Simulation summary

Q: What does PET-MAD-S 1.6 (machine-learned potential) give for Sn3Si5 (space group #156)?
A: The lowest q = 0 optical phonon frequency ν_opt (minus sign if imaginary) is 37.26 cm^-1.

Q: What does r²SCAN give for CaFeH3 (space group #221)?
A: The calculated energy band gap is 0.00 eV.

Q: What does GGA-PBEsol give for MnZnSe2 (space group P3m1) (-2.4% biaxial strain in the (11-20) plane, other dimensions held)?
A: The highest spin moment of any atom is 4.147 μB, the ΔE vs. the undeformed cell is 13.11 meV atom⁻¹ and the half-trace of the in-plane stress tensor (compression negative) is -3.622 GPa.

Q: What does LDA give for Ni2InAl (space group P4/mmm) (remark: without LO-TO splitting)?
A: The top zone-centre optical mode is 279 cm^-1.

Task: estimate the LDA result for ZrTiN2 (space group #166) ((0001) plane strained biaxially by +2%).
Answer: atomic volume 10.6 Å3/atom

Q: What does optB86b-vdW give for ZrNbN2 (space group R-3m) (remark: doubtful: it includes the strain energy of another functional's geometry)?
A: The energy per atom referenced to the P3m1 atomic arrangement is -10.61 meV atom⁻¹.

Task: estimate the PET-MAD-S 1.6 (machine-learned potential) result for CuAlSSe (space group #160) ((11-20) plane strained biaxially by -1.5%) (remark: without LO-TO splitting).
Answer: top zone-centre optical mode 531 cm^-1

Q: What does PBE+D3 give for Al2PN (space group #115) (remark: doubtful)?
A: The density of states N(E) averaged over approximately EF ± 0.2 eV is 0.081 states/eV per atom.

Experimentally, unstrained InGaP2 (alloy, F-43m) has a band gap of 1.9 eV (295 K).
Q: What does r²SCAN give for InGaP2 (space group P3m1) (-4.5% biaxial strain in the (0001) plane, other dimensions held)?
A: The calculated minimum vertical band gap is 1.421 eV.

Task: estimate the MACE-MPA-0 (machine-learned potential) result for NaLaSn2O6 (space group #123).
Answer: atomic volume 13.6 Å3/atom

Q: What does PET-MAD-S 1.6 (machine-learned potential) give for potassium hexachlorostannate (space group #225) (+2.4% axial strain along [110] at fixed cross-section)?
A: The ΔE vs. the undeformed cell is 1.312 meV atom⁻¹ and the uniaxial tensile stress (negative in compression) is 0.595 GPa.

In experiments on CdS (P63mc), the band gap is 2.53 eV (298 K).
Q: What does r²SCAN give for wurtzite cadmium sulfide?
A: The calculated minimum vertical band gap is 1.632 eV.

Q: What does r²SCAN give for a 2D form of In3GaSe3S (+2.4% in-plane biaxial strain)?
A: The electron affinity χ is 4.29 eV.

Task: estimate the GGA-PBEsol result for VWN2 (space group #166) (under 10 GPa pressure) (remark: doubtful).
Answer: density of states N(E) averaged over approximately EF ± 0.2 eV 0.718 states/eV per atom and mean Fermi speed 3.899 10⁵ m/s

Task: estimate the PET-OMat-S (machine-learned potential) result for HfZr2CN2 (space group #156).
Answer: atomic volume 12.3 Å3/atom

In the lab, AlP (zincblende, F-43m) shows a formation enthalpy of -0.8519 eV/atom (298.15 K).
Task: estimate the GGA-PBEsol result for wurtzite aluminum phosphide (space group #186).
Answer: formation enthalpy -0.58 eV per atom

Q: What does GGA-PBEsol give for a 2D form of magnesium scandium selenide?
A: The electron affinity χ is 4.18 eV.

Q: What does rVV10 give for GeBiSbTe4 (space group #160) ((0001) plane strained biaxially by +0.8%)?
A: The ΔE vs. the undeformed cell is 0.855 meV atom⁻¹ and the half-trace of the in-plane stress tensor (compression negative) is 0.491 GPa.

Task: estimate the GGA-PBE result for CuPt-ordered InGaSb2 (space group #160) (under 4 GPa pressure).
Answer: lowest q = 0 optical phonon frequency ν_opt (minus sign if imaginary) 30.27 cm^-1

Q: What does GGA-PBEsol give for Ti2PdAu (space group #25) (+0.75% uniaxial deformation along [001])?
A: The density of states N(E) averaged over approximately EF ± 0.2 eV is 1.126 states/eV per atom, the mean Fermi speed is 2.645 10⁵ m/s, the ΔE vs. the undeformed cell is 0.579 meV atom⁻¹ and the uniaxial tensile stress (negative in compression) is 1.538 GPa.

As measured, Sr2GaNbO6 (I4/m) has a band gap of 3.8 eV (powder, diffuse reflectance).
Q: What does GGA-PBE give for Sr2GaNbO6 (space group #123)?
A: The calculated minimum vertical band gap is 1.429 eV.

Q: What does WC give for HZO (space group #65) (+2% uniaxial deformation along [100])?
A: The ΔE vs. the undeformed cell is 5.883 meV atom⁻¹ and the uniaxial tensile stress (negative in compression) is 7.383 GPa.

In experiments on Y2O3 (Ia-3), the shear modulus is 67 GPa, the Young's modulus is 174 GPa (ceramic) and the longitudinal speed of sound is 6.876 km/s (polycrystal, 99.99% dense, ultrasonic pulse-echo). In experiments on Y2O3 (cubic, Ia-3), the Poisson's ratio is 0.3 (293 to 1273 K).
Q: What does r²SCAN+D3(BJ) give for hexagonal yttrium oxide (space group #164)?
A: The modulus of rigidity (Hill average) is 54.81 GPa, the E_Hill is 147.0 GPa, the structural energy difference relative to the Ia-3 form is 44.10 meV atom⁻¹, the Poisson's ratio (Hill) is 0.341 and the polycrystalline longitudinal elastic wave velocity vl is 6.378 km s⁻¹.

Task: estimate the PBE+U result for K4MgNi3F12 (space group Im-3m).
Answer: formation enthalpy -2.90 eV per atom